Task: estimate the CHGNet 0.3.0 (machine-learned potential) result for stannite Cu2CdSnSe4.
Answer: volume 25.4 Å³ per atom
Experiment gives it a volume of 24.26 Å³/atom (diffraction).

Task: estimate the LDA result for GaS (Fm-3m).
Answer: volume 16.9 Å³ per atom
In the lab, GaS (P63/mmc) shows a volume of 21.57 Å³/atom (diffraction).

Q: What does PBEsol give for trigonal Te (P3_121)?
A: The lattice constant a is 4.314 Å, the lattice constant c is 5.961 Å, the density is 6.616 g/cm³ and the mean distance to the nearest neighbour is 2.912 Å.
Experiment gives it a = 4.457, c = 5.927 Å (trigonal (A8)) and a density of 6.2 g/cm³ (trigonal).

Q: What does PBEsol give for GeSi3O8 (Pmmm) (+2.4% biaxial strain in the (001) plane)?
A: The hole mass (harmonic mean over directions) is 1.253 m_e, the energy relative to the unstrained cell is 21.43 meV/atom and the mean in-plane stress, positive in tension is 17.04 GPa.

Task: estimate the PBEsol result for Mg5ZnO6 (C2/m) (+2.4% equibiaxial strain in (001)).
Answer: energy relative to the unstrained cell 9.544 meV/atom and mean in-plane stress, positive in tension 6.664 GPa

Task: estimate the rev-vdW-DF2 result for AlBr3 (R-3).
Answer: density 4.104 g/cm³, mean distance to the nearest neighbour 2.515 Å, lattice constant a 6.347 Å, lattice constant c 18.56 Å and mean distance from the Al site to its 6 nearest neighbours 2.516 Å
As measured, AlBr3 (monoclinic, P21/c) has a density of 3.2 g/cm³ (298 K).

Task: estimate the MACE-MPA-0+D3(BJ) (machine-learned potential) result for WMoS3Te (P3m1) (-3% biaxial strain in the (0001) plane).
Answer: volume 18.4 Å³ per atom

Task: estimate the PBEsol result for Li2SrNb2O7 (I4/mmm) (+1.5% equibiaxial strain in (001)).
Answer: theoretical smallest direct gap 1.918 eV

Task: estimate the PET-OMat-S (machine-learned potential) result for ordered CdS0.4Se0.4Te0.2 (I-4m2).
Answer: elastic constant C44 21.95 GPa

Q: What does PBEsol give for ordered NaMg0.5Zn0.5As (P-4m2) (+2% equibiaxial strain in (001))?
A: The lowest optical phonon at the zone centre (negative if imaginary) is 93.94 cm⁻¹.

Q: What does PBEsol give for ZrSiC2 (P6_3mc)?
A: The theoretical smallest direct gap is 0.875 eV.

Task: estimate the PBE+D4 result for a sheet of GaTe (+6% biaxial strain in its plane).
Answer: energy relative to the unstrained cell 52.54 meV/atom and mean in-plane stress, positive in tension 3.461 N/m

Q: What does PBE give for ScIn3B3 (R3m) (+1.5% biaxial strain in the (0001) plane)?
A: The theoretical band gap is 0.00 eV.

Task: estimate the LDA result for a freestanding sheet of InS.
Answer: theoretical band gap 2.07 eV

Q: What does MACE-MPA-0 (machine-learned potential) give for MgZn2Te3 (P3m1)?
A: The energy of formation is -0.62 eV per atom.

Task: estimate the revTPSS result for BVSi2 (R3m) (at 2 gigapascals).
Answer: density of states within about 0.2 eV of the Fermi level 0.443 states/eV per atom and mean Fermi velocity 4.738 10⁵ m/s

Task: estimate the GW (G0W0 from PBE) result for h-BN (P6_3/mmc).
Answer: theoretical band gap 4.90 eV
Experimentally, it has a band gap of 6.4 eV (hexagonal, approximate).

Q: What does MACE-MPA-0 (machine-learned potential) give for Ti2Co3Ag (R-3m)?
A: The volume is 14.0 Å³ per atom.

Task: estimate the PBEsol result for Fe2RuZn (Fm-3m).
Answer: net moment 1.49 μB per atom

Task: estimate the PBE result for LaAlO3 (I4/mcm).
Answer: energy of formation -3.32 eV per atom
In the lab, LaAlO3 (R-3c) shows a formation enthalpy of -3.7185 eV/atom (298 K).

Task: estimate the PBEsol result for TaSbS5 (I4mm).
Answer: volume 33.0 Å³ per atom

Task: estimate the PBEsol result for Mg2GeSiN4 (Pc) (+2.4% uniaxial strain along [100]).
Answer: longest distance from N to its first shell of neighbours 2.136 Å and mean transverse strain -0.488 %

Q: What does PET-OMat-S (machine-learned potential) give for a freestanding sheet of ordered GaSe0.25S0.75 (uniaxial ΔL/L_0 = -1.6% along the in-plane direction orthogonal to a shortest lattice vector)?
A: The energy relative to the unstrained cell is 1.594 meV/atom and the uniaxial stress, positive in tension is -1.094 N/m.

Q: What does r2SCAN give for Pt?
A: The bulk modulus is 274 GPa.
Experimentally, it has a bulk modulus of 276 GPa (fcc).